First-principles data

r²SCAN gives ordered W0.25Mo0.75O2 in Cmmm an electronic density of states near the Fermi level (within about 0.4 eV) of 0.297 states/eV per atom.

r²SCAN predicts that Mg3Hf2O7 in Cmc21 (+1.5% (001) biaxial strain) has an electron effective mass of 0.44 m0.

MACE-MPA-0 (machine-learned potential) predicts that HfZrSn2O8 in Pmmm has a VRH shear modulus G of 85.40 GPa and an isotropic Young's modulus in the Voigt–Reuss–Hill (VRH) scheme of 223.2 GPa.

MACE-MPA-0 (machine-learned potential) predicts that InGaAsSb in Pmm2 has an enthalpy of formation of -0.2 eV atom⁻¹.

GGA-PBEsol predicts that wurtzite GaN (at 10 GPa) has a mass per unit volume of 6.419 g/cm^3, an avg. NN distance rNN of 1.914 Å and a d_min(Ga–any atom) of 1.914 Å. Experimentally, GaN (wurtzite, P63mc) at ambient pressure has a density of 6.1 g/cm³ (300 K).

HSE03 gives wurtzite MgTe in P63mc a computed electronic band gap of 3.1 eV. Experimentally, it has a band gap of 3.49 eV (β, wurtzite, direct).

GGA-PBE predicts that Ca2SrZr3O9 in P4/mmm (remark: without LO-TO splitting) has a top zone-centre optical mode of 793 1/cm.

GGA-PBEsol gives Ca2SnO4 in P21/c a bulk modulus B0 of 40 GPa. As measured, Ca2SnO4 (orthorhombic Pb2PtO4-type, Pbam) has a bulk modulus of 125 GPa (300 K, high-pressure synchrotron powder XRD).